Calculated properties

crystal & symmetry & system & method & remark & result & experiment \\
\hline
Ni$_4$ZrSrP$_4$ & C2/m & - & DFT (PBEsol) & - & DOS within ~0.2 eV of E$_F$ 0.327 states/eV per atom & - \\
Al$_2$GaPAs$_2$ & P3m1 & at 1 GPa & DFT (PBEsol) & without LO-TO splitting & highest phonon wavenumber at q = 0 (without LO–TO splitting) 427 cm-1 & - \\
NbTa$_2$N$_3$ & P$\bar{6}$m2 & - & MACE-MPA-0 (machine-learned potential) & - & enthalpy of formation -1.10 eV per atom & - \\
In$_6$P$_5$As & P3m1 & - & revPBE & - & computed energy band gap 0.45 eV & - \\
CrFeCl4 & Cm & +1.2% biaxial strain in the (001) plane & rev-vdW-DF2 & - & unit-cell parameter a 6.371 angstrom; unit-cell edge length b 3.500 angstrom; c lattice constant 11.50 angstrom; ρ 3.236 g cm⁻³; average nearest-neighbour interatomic distance 2.425 angstrom; distance from iron to the closest atom in its first coordination shell 2.462 angstrom & - \\
Hf$_2$CN & R$\bar{3}$m & biaxially strained by -1% in the (0001) plane & DFT (PBEsol) & - & ε$_⊥$ (normal to the (0001) plane) 0.608 % & - \\
HfTiO$_4$ (hafnium titanate) & I$\bar{4}$m2 & - & DFT (PBEsol) & - & orientationally averaged effective hole mass (harmonic average) 2.583 mₑ & - \\
In$_4$PAs$_3$ & P$\bar{4}$3m & uniaxial [111] strain of -0.8% & HSE06 hybrid DFT & - & computed minimum direct band gap 0.418 eV & - \\
Mn$_2$CuAuSb$_2$ & Cm & uniaxial [001] strain of +0.5% & DFT (PBE) & - & magnetic moment per atom 0.00 μB/atom & - \\
TiNi2Al & Fm-3m & - & MACE-MPA-0 (machine-learned potential) & - & G$_{VRH}$ 54.81 GPa; E$_{Hill}$ 147.2 GPa; C$_{11}$ 189.3 GPa; C$_{12}$ 139.6 GPa; C$_{44}$ 92.40 GPa; Poisson's ratio (Voigt–Reuss–Hill average) 0.343 & TiNi2Al (phase not stated): Young's modulus = 262.3 GPa (reaction phase in brazed joint, nanoindentation) \\
BiInSe2Te & - & sheet & DFT (PBEsol) & doubtful & valence band maximum below the vacuum level 5.71 eV & - \\
cubic titanium monocarbide & - & - & DFT (PBE) & without LO-TO splitting & highest phonon wavenumber at q = 0 (without LO–TO splitting) 514 cm-1 & - \\
Mo$_3$NbS$_6$Se$_2$ & P3m1 & - & GFN1-xTB (tight binding) & - & DOS within ~0.4 eV of E$_F$ 0.258 states/eV per atom & - \\
matlockite (PbFCl) & P4/nmm & - & AM05 & - & lowest Γ-point phonon frequency excluding acoustic modes (imaginary reported as negative) 50.19 cm-1 & - \\
Li$_2$FeCl$_4$ (dilithium iron tetrachloride) & Cmmm & - & DFT (PBEsol) & - & computed energy band gap 0.00 eV & - \\
cubic double perovskite MoZnSr$_2$O$_6$ & - & uniaxial strain ∥ [001]: +2%, transverse dimensions constant & DFT-LDA & - & average nearest-neighbour interatomic distance 2.076 angstrom; distance from oxygen to the closest atom in its first coordination shell 1.886 angstrom; largest O–ligand distance in the first coordination shell 2.076 angstrom & - \\
YIn$_3$Sc$_2$N$_6$ & Cm & - & DFT (PBE) & - & effective mass of electrons 0.20 mₑ & - \\
AlGaScN$_3$ & P3m1 & - & DFT-LDA & - & ρ 5.390 g cm⁻³; average nearest-neighbour interatomic distance 2.089 angstrom; unit-cell parameter a 2.999 angstrom; c lattice constant 7.262 angstrom; ⟨d⟩ from the Ga site to its 6 NNs 2.108 angstrom & - \\
BiMn$_2$CuSe$_4$ & Cm & uniaxial [010] strain of +2% & DFT (PBEsol) & - & magnetic moment per atom 0.00 μB/atom & - \\
MnBa$_3$P$_3$ & Cmce & - & DFT (PBE) & - & magnetic moment per atom 0.57 μB/atom & - \\
Ni6GeSi5 & Pmm2 & -3.6% biaxial strain in the (001) plane & PET-OMat-S (machine-learned potential) & - & V/N 11.3 Å³ per atom & - \\
rutile SnO2 & P42/mnm & - & SevenNet-0 (machine-learned potential) & - & C$_{44}$ 74.28 GPa; Poisson's ratio (Voigt–Reuss–Hill average) 0.300 & C44 = 103.1 GPa (cassiterite (rutile structure), 298 K), Poisson's ratio = 0.294 (rutile, 298 K, Hill average from single-crystal constants, ultrasonic pulse) \\
NbRuSr$_2$O$_6$ & I4/m & biaxially strained by -0.8% in the (001) plane & DFT (PBEsol) & - & unit-cell parameter a 5.532 angstrom; c lattice constant 7.993 angstrom; ρ 6.316 g cm⁻³; average nearest-neighbour interatomic distance 2.101 angstrom; distance from ruthenium to the closest atom in its first coordination shell 1.983 angstrom; largest Ru–ligand distance in the first coordination shell 2.010 angstrom & - \\
Mo$_4$S$_3$Se$_5$ & P3m1 & biaxially strained by +1.6% in the (0001) plane & DFT-LDA & - & computed energy band gap 0.32 eV & - \\
MoW$_3$O$_{12}$ & I4mm & - & r2SCAN meta-GGA & doubtful & effective mass of electrons 0.27 mₑ & - \\
cubic strontium dichloride & - & [110], [001] shear strain component = +1.5% & HSE06@PBE & - & computed minimum direct band gap 6.808 eV & unstrained SrCl2 (Fm-3m): band gap = 7.5 eV \\
cubic Rh$_2$CuO$_4$ & - & biaxially strained by +1% in the (001) plane & revPBE & - & maximum local spin moment 0.001 Bohr magnetons & Rh2CuO4 (I41/amd): ordered moment = 0.56 μB (for Cu, reduced by quantum fluctuations, at 4 K, by neutron diffraction, on a powder) \\
Pd$_2$Mn & Pnma & biaxially strained by -2% in the (001) plane & DFT (PBEsol) & - & V/N 13.9 Å³ per atom & - \\
Co$_8$SiGe$_3$ & Imm2 & - & r2SCAN meta-GGA & - & DOS within ~0.4 eV of E$_F$ 0.960 states/eV per atom & - \\
Si2GeSn & P-4m2 & +2.4% biaxial strain in the (001) plane, other dimensions held & DFT-LDA & - & lowest Γ-point phonon frequency excluding acoustic modes (imaginary reported as negative) 79.16 cm-1 & - \\
Nb$_2$CN & P$\bar{3}$m1 & P$\bar{3}$m1 ordering, 8% unlike pairs & WC & doubtful: it includes the strain energy of another functional's geometry & enthalpy of formation -0.94 eV per atom & - \\
cinnabar CdTe & P3121 & - & Stillinger-Weber (force field) & without LO-TO splitting & highest phonon wavenumber at q = 0 (without LO–TO splitting) 173 cm-1 & CdTe (F-43m): highest zone-centre phonon = 141 cm⁻¹ (Raman scattering) \\